First-principles data

Calculations on 1T-stannic sulfide (-1% biaxial strain in the (0001) plane) with PBEsol+D3(BJ) yield a harmonic average of the effective mass of holes over crystal directions of 0.796 mₑ.
Calculations on cubic calcium difluoride (at 5 GPa) with DFT-LDA yield a harmonic average of the effective mass of holes over crystal directions of 1.800 mₑ.
With DFT (PBEsol), we obtain for tetragonal LiBeSb (space group P4/nmm, No. 129) a harmonic average of the effective mass of holes over crystal directions of 0.225 mₑ, a G_Hill of 23.28 GPa, a Young's modulus (Voigt–Reuss–Hill average) of 59.28 GPa, an elastic stiffness c11 of 122.0 GPa and an elastic stiffness c12 of 8.72 GPa.
With r2SCAN meta-GGA, we obtain for rock salt strontium monosulfide a harmonic average of the effective mass of holes over crystal directions of 0.545 mₑ.
With DFT-LDA, we obtain for cubic potassium metatantalate (KTaO3) (space group Pm-3m, No. 221) (at 20 GPa) (remark: doubtful) a harmonic average of the effective mass of holes over crystal directions of 1.315 mₑ.
Calculations on tetragonal Cd2HgSSe2 (space group I-4m2, No. 119) with PBEsol+D3 (remark: doubtful: the gap is so narrow that the bands may be inverted) yield a harmonic average of the effective mass of holes over crystal directions of 0.081 mₑ.
Calculations on LiH (space group Fm-3m) with DFT (PBE) yield a harmonic average of the effective mass of holes over crystal directions of 0.422 mₑ, a G_Hill of 43.29 GPa, a Young's modulus (Voigt–Reuss–Hill average) of 93.17 GPa, an elastic stiffness c11 of 84.75 GPa and an elastic stiffness c12 of 12.55 GPa. Experiment gives it a shear modulus of 35.6 GPa (powder, ultrasonic pulse-echo), a Young's modulus of 76 GPa (polycrystal, 298 K, 7Li isotope, ultrasound), a C11 of 63.6 GPa (single crystal, ultrasonic sound velocity) and a C12 of 14.85 GPa (single crystal, 298 K, natural Li isotopes, adiabatic).
With DFT (PBE), we obtain for cubic HfNiGe (space group F-43m, No. 216) a harmonic average of the effective mass of holes over crystal directions of 0.519 mₑ.